MgZn5O6 [P-3m1, No. 164] | rigid-ion Morse (force field) | average volume per atom 9.1 A^3/atom
Ti2MoCN2 [P3m1, No. 156] | DFT-PBEsol | lattice parameter a 2.998 Å | lattice parameter c 7.434 Å | volumetric mass density 6.648 g/cc | avg. NN distance r_NN 2.102 Å
RuO2 [P42/mnm] | MACE-MPA-0 (machine-learned potential) | average volume per atom 11.0 A^3/atom [observed: volume 10.46 Å³/atom (diffraction)]
EuPd2Zn2Al [P6/mmm, No. 191] | PBE+U | formation enthalpy -0.61 eV per atom
ordered Mg0.75Zn0.25O [Cmmm, No. 65] | DFT-PBE | formation enthalpy -2.33 eV per atom
Sc3InAlN5 [R3m, No. 160], +2% uniaxial strain along [1-100] | DFT (LDA) | orientationally averaged effective hole mass (harmonic average) 0.624 m_0
NbVO5 [Cm, No. 8], at 8 GPa | PET-OMat-S (machine-learned potential) | average volume per atom 12.9 A^3/atom
Zn3SeTe2 [Cmc21, No. 36] | HSEsol | theoretical minimum direct band gap 1.796 eV
Al2GaAs3 [Imm2, No. 44] | DFT-PBE | electron effective mass m* 0.08 m_0
CdTiSi2O7 [C2, No. 5] | MACE-MPA-0 (machine-learned potential) | minimum optical phonon frequency ω_min at the Γ point (imaginary modes negative) 11.00 cm-1
TbNi2B2C [I4/mmm, No. 139] | PET-OMat-S (machine-learned potential) | average volume per atom 10.9 A^3/atom [observed: volume 10.96 Å³/atom (diffraction)]
Ti [Im-3m] | DFT-PBE | D(E) averaged from about 0.2 eV below to about 0.2 eV above E_F 2.308 states/eV per atom | mean Fermi velocity ⟨v_F⟩ 2.984 10⁵ m/s